Simulation summary

Compound; Symmetry; Case; Theory; Remark; Result; measured
B2PN; -; two-dimensional crystal; DFT (PBE); doubtful: the cell and its end members may not have kept one structure; mixing energy relative to isostructural BN and BP sheets 405.0 meV atom⁻¹; -
Sb2Se3; Pnma; sheet, 1 layer; PBE+D3(BJ); -; ionization potential (IP) 5.16 eV; Sb2Se3 (orthorhombic, Pbnm setting, Pnma): ionisation energy 5.13 eV ((100) face, XPS valence band edge and secondary electron cut-off)
hafnium tantalum aluminum carbide HfTaAlC; P-3m1; -; LAK; -; electronic density of states near the Fermi level (within about 0.4 eV) 0.291 states/eV per atom; -
cubic AlP; -; (110) face, slab thickness = 11.6 Å; DFT (PBE); -; conduction band minimum below the vacuum level 4.45 eV; -
Ta2VC3; Immm; (010) surface, 10.9 Å film; DFT (PBEsol); -; surface energy γ 1.70 J/m²; -
3R-MoTe2; R3m; -; optB88-vdW; -; "computed widest gap in the density of states around E_F 0.763 eV; computed HOMO-LUMO gap 0.763 eV"; MoTe2 (2H, P63/mmc): band gap 1.0 eV (bulk, indirect)
Nb3SnSe6S2; -; sheet; DFT (PBEsol); -; electronic density of states near the Fermi level (within about 0.4 eV) 0.504 states/eV per atom; -
BaAl4 intermetallic; I4/mmm; -; DFT (PBEsol); -; "length of lattice vector a 4.527 Å; c 11.24 Å"; a = 4.54, c = 11.16 Å (body-centred tetragonal)
yttrium scandium nitride YSc2N3; Pmmm; -; r2SCAN meta-GGA; -; "computed widest gap in the density of states around E_F 0.348 eV; computed HOMO-LUMO gap 0.348 eV"; -
chalcopyrite SnBeP2; -; -; PET-MAD-S 1.6 (machine-learned potential); -; enthalpy of formation -0.29 eV atom⁻¹; -
ZnCd2Hg3S3Te3; Cm; (010) surface, 13.0 Å film; r2SCAN+rVV10; -; conduction band minimum below the vacuum level 4.72 eV; -
titanium chromium silicide TiCr2Si6; C222; (001) face, slab thickness = 12.7 Å; DFT-LDA; doubtful; electron work function 4.65 eV; -
TiZrSrBaO6; F-43m; -; B3LYP; -; computed E_g 4.28 eV; -
bismuth phosphide BiP; R3m; (11-20) face, slab thickness = 6.1 Å; DFT (PBEsol); -; conduction band minimum below the vacuum level 4.34 eV; -
BiSbSe3; -; neutral vacancy on the Se sublattice (V_Se) (next to 3 Bi and 3 Sb) in a sheet, relative to the pure elements, supercell of 35 atoms; PET-MAD-S 1.6 (machine-learned potential); -; E_form 1.98 eV; -
CoNiCu intermetallic; Imm2; (010) face, slab thickness = 5.4 Å; EAM (force field); -; surface energy γ 1.82 J/m²; -